Calculated properties

We ran HSE06 hybrid DFT on B6Ba7O18Sn (R-3) and found that its electronic dielectric constant is 2.99, its n is 1.73, its Δn is 0.006, its below-gap reflectance is 0.071 and its electronic polarisability is 45.3 Å³ per formula unit.
When Bi3O6Sc (R-3) is calculated with r2SCAN meta-GGA, the electronic dielectric constant is 5.44, the lattice contribution to the static dielectric constant is 25.1, the n is 2.33, the Δn is 0.107, the below-gap reflectance is 0.160 and the electronic polarisability is 22.9 Å³ per formula unit.
When Mg3S2Se (Immm) (at 300 K) is calculated with r2SCAN meta-GGA, the frequency below which phonons contribute 50% of κ_L in 100 nm grains is 105 1/cm and the frequency below which phonons contribute 90% of κ_L in 100 nm grains is 241 1/cm.
When Ni2VAl (Fm-3m) is calculated with r2SCAN meta-GGA, the pressure coefficient dω/dp of the highest optical phonon is 2.9 cm-1/GPa, the −∂ln ν/∂ln V for the topmost phonon mode is 1.69, the minimum mode Grüneisen parameter for frequencies at or above 50 cm-1 is 1.69 and the K_0 is 200 GPa.
When CuMg4O5 (C2/m) (at 600 K) is calculated with r2SCAN meta-GGA, the lattice thermal conductivity (κ_l) along [100] is 7.1 W/m-K, the b-axis lattice thermal conductivity is 8.5 W/m-K and the LTC along the c-axis is 8.8 W/m-K.
As measured, IrTe2 (C2/m) has a resistivity of 120 μΩ cm (polycrystal, 300 K, PPMS resistivity). When IrTe2 (C2/m) is calculated with r2SCAN meta-GGA, the room-temperature resistivity is 30.0 micro-ohm cm.
We ran r²SCAN+rVV10 on Ca4MgSe5 (R-3m) (at 300 K) and found that its frequency below which phonons contribute 50% of κ_L in 100 nm grains is 97 1/cm and its frequency below which phonons contribute 90% of κ_L in 100 nm grains is 146 1/cm.
When ordered CuGa0.5Al0.5Se2 (I-4) (at 600 K) is calculated with r2SCAN meta-GGA, the frequency below which phonons contribute 50% of κ_L in 100 nm grains is 42 1/cm and the frequency below which phonons contribute 90% of κ_L in 100 nm grains is 87 1/cm.
When B5CaF3O7 (Cmc21) is calculated with r2SCAN meta-GGA (remark: signs depend on the cell's orientation), the electronic EO coefficient r51^el is 0.75 pm/V, the electronic EO coefficient r13^el is 0.73 pm/V, the electronic EO coefficient r33^el is -0.60 pm/V, the electronic EO coefficient r42^el is -0.28 pm/V and the electronic EO coefficient r23^el is -0.31 pm/V.
We ran r2SCAN meta-GGA on Ga7BN8 (Cm) and found that its average phonon frequency of the Ga atoms is 248 1/cm, its average phonon frequency of the B atoms is 591 1/cm and its average phonon frequency of the N atoms is 611 1/cm.
As measured, Ca4(CN2)N2 (Pnma) has a highest zone-centre phonon of 1986 cm⁻¹ (powder, IR absorption). When Ca4(CN2)N2 (Pnma) is calculated with r2SCAN meta-GGA (remark: without LO-TO splitting), the maximum zone-center phonon frequency (no LO-TO splitting) is 2050 1/cm.
When Cd2SeTe2Zn (Cmc21) is calculated with HSE06+SOC, the intrinsic electrical conductivity in the a direction divided by the relaxation time at 900 K is 0.00029 ×10¹⁸ per Ω m s, the b-axis electrical conductivity per relaxation time σ/τ of the undoped material at 900 K is 0.00027 ×10¹⁸ per Ω m s and the undoped conductivity σ along lattice vector c divided by scattering time τ at 900 K is 0.00030 ×10¹⁸ per Ω m s.
When HoHO (F-43m) (at 300 K) is calculated with r2SCAN meta-GGA, the phonon thermal conductivity (κ_ph) is 36 W/m-K, the isotopically pure lattice thermal conductivity is 36 W/m-K, the κ_L at 100 nm grain size is 17 W/m-K, the thermal diffusivity due to phonons is 17 mm²/s, the C_V/V is 2.13 MJ/(m³ K) and the heat-capacity-weighted anharmonic linewidth (% of frequency) is 0.91.
We ran HSE06+SOC on BaPtS2 (Cmcm) and found that its Seebeck coefficient along a at zero doping and T = 600 K is -747 uV/K, its Seebeck coefficient along a at zero doping and T = 900 K is -629 uV/K, its b-axis Seebeck coefficient α_b (undoped, T = 600 K) is -892 uV/K, its b-axis Seebeck coefficient α_b (undoped, T = 900 K) is -660 uV/K, its Seebeck coefficient along c at zero doping and T = 600 K is 188 uV/K and its Seebeck coefficient along c at zero doping and T = 900 K is 124 uV/K.
When B3KO6Zn (P-1) is calculated with r2SCAN meta-GGA, the highest polar LO phonon frequency is 1531 1/cm.
We ran r²SCAN+SOC on BaNi2P4 (Immm) (remark: The undoped crystal's own electrons and holes change the coefficient by 10 μV/K or more up to 10²¹ per cm³ at 300 K, up to 10²¹ at 600 K and up to 10²¹ at 900 K, and the second set's often at heavier doping and lower temperature too. Those values hang on the overlap, and on giving electrons and holes the same relaxation time. r2SCAN can close a real gap. HSE06 gives these bands no gap) and found that its intrinsic electrical conductivity in the a direction divided by the relaxation time at room temperature is 200 ×10¹⁸ per Ω m s, its intrinsic electrical conductivity in the a direction divided by the relaxation time at 600 K is 200 ×10¹⁸ per Ω m s, its intrinsic electrical conductivity in the a direction divided by the relaxation time at 900 K is 200 ×10¹⁸ per Ω m s, its b-axis electrical conductivity per relaxation time σ/τ of the undoped material at room temperature is 350 ×10¹⁸ per Ω m s, its b-axis electrical conductivity per relaxation time σ/τ of the undoped material at 600 K is 340 ×10¹⁸ per Ω m s and its b-axis electrical conductivity per relaxation time σ/τ of the undoped material at 900 K is 340 ×10¹⁸ per Ω m s.
When electron transport in N2WZn (P63mc) is calculated with r²SCAN+SOC (remark: The undoped crystal's own electrons and holes change the coefficient by 10 μV/K or more up to 10²⁰ per cm³ at 300 K, up to 10²⁰ at 600 K and up to 10²⁰ at 900 K, and the second set's often at heavier doping and lower temperature too. Those values hang on the overlap, and on giving electrons and holes the same relaxation time. r2SCAN can close a real gap. HSE06 gives these bands a gap of 0.35 eV), the S at carrier concentration 1e+18 cm⁻³ and T = 600 K is -81 uV/K, the S at carrier concentration 1e+19 cm⁻³ and T = 600 K is -92 uV/K, the S at carrier concentration 1e+20 cm⁻³ and T = 600 K is -149 uV/K and the S at carrier concentration 1e+21 cm⁻³ and T = 600 K is -89 uV/K.
When Cu2GeS3TeZn (Cm) is calculated with r2SCAN meta-GGA (remark: without LO-TO splitting), the maximum zone-center phonon frequency (no LO-TO splitting) is 351 1/cm.
We ran r2SCAN meta-GGA on YN (P63/mmc) (at 600 K) and found that its frequency below which phonons contribute 50% of κ_L in 100 nm grains is 113 1/cm and its frequency below which phonons contribute 90% of κ_L in 100 nm grains is 223 1/cm.
When NbO6TaV (P-31c) is calculated with r²SCAN+U (remark: without LO-TO splitting), the maximum zone-center phonon frequency (no LO-TO splitting) is 817 1/cm.
When hole carriers in Ba2Ca2OSb2 (I4/mmm) is calculated with r²SCAN+SOC (remark: The undoped crystal's own electrons and holes change the coefficient by 10 μV/K or more up to 10¹⁸ per cm³ at 600 K and up to 10¹⁹ at 900 K, and the second set's often at heavier doping and lower temperature too. Those values hang on the gap, and on giving electrons and holes the same relaxation time. r2SCAN usually makes a gap too narrow. HSE06 gives these bands a gap of 0.72 eV), the S at carrier concentration 1e+18 cm⁻³ and T = 900 K is 128 uV/K, the S at carrier concentration 1e+19 cm⁻³ and T = 900 K is 312 uV/K, the S at carrier concentration 1e+20 cm⁻³ and T = 900 K is 152 uV/K and the S at carrier concentration 1e+21 cm⁻³ and T = 900 K is 72 uV/K.
When electron transport in CaGeS4Sr (P21/m) is calculated with HSE06+SOC, the S at carrier concentration 1e+18 cm⁻³ and T = 600 K is -608 uV/K, the S at carrier concentration 1e+19 cm⁻³ and T = 600 K is -412 uV/K, the S at carrier concentration 1e+20 cm⁻³ and T = 600 K is -232 uV/K and the S at carrier concentration 1e+21 cm⁻³ and T = 600 K is -106 uV/K.
When BaTh(PO4)2 (C2/c) is calculated with r2SCAN meta-GGA, the enthalpy of formation is -3.22 eV/atom.
We ran r²SCAN+rVV10 on GdRbSe2 (R-3m) and found that its enthalpy of formation is -2.01 eV/atom.
When LaPdCuAl5 (Imm2) is calculated with r2SCAN meta-GGA, the r.m.s. band velocity at the Fermi level is 0.66 ×10⁶ m/s, the ω_log is 17 meV, the coupling-weighted RMS phonon energy is 22 meV, the electron-phonon coupling constant λ times mean square phonon energy is 180 meV², the energy below which phonons contribute 50% of the EPC constant λ is 17 meV and the high-energy cut-off of the phonon spectrum is 52 meV.
When FeIr3 (Pm-3m) is calculated with DFT (PBEsol), the Drude plasma frequency for carriers of each spin separately is 4.1 eV, the Fermi-level DOS for each spin direction is 0.56 per eV per atom, the EPC constant λ (each spin) is 0.60 and the λ_tr (each spin) is 0.62.
When Rh2Sn (Pnma) is calculated with r2SCAN meta-GGA (remark: without LO-TO splitting), the maximum zone-center phonon frequency (no LO-TO splitting) is 230 1/cm.
We ran HSE06+SOC on AsBiS3 (Pnma) and found that its undoped electrical conductivity over relaxation time at 900 K is 0.0049 ×10¹⁸ per Ω m s.
When BCoF5 (C2/c) is calculated with HSE06 hybrid DFT, the electronic dielectric constant is 1.91, the n is 1.38, the Δn is 0.042, the below-gap reflectance is 0.026 and the electronic polarisability is 4.96 Å³ per formula unit.
When ScCrS3 (R-3) is calculated with r²SCAN and HSE06, the frequency ω of the strongest infrared-active mode is 302 1/cm, the maximum IR mode intensity is 1111 km/mol, the total infrared intensity is 3552 km/mol and the highest polar LO phonon frequency is 405 1/cm.
When Ag3C2O6 (P-1) is calculated with r²SCAN+rVV10, the mean Ag on-site force constant is 124 N/m, the mean C on-site force constant is 830 N/m and the mean O on-site force constant is 374 N/m.
When electron transport in CuSSe2SrY (Cmcm) is calculated with HSE06+SOC, the S at carrier concentration 1e+18 cm⁻³ and T = 900 K is -561 uV/K, the S at carrier concentration 1e+19 cm⁻³ and T = 900 K is -364 uV/K and the S at carrier concentration 1e+20 cm⁻³ and T = 900 K is -179 uV/K.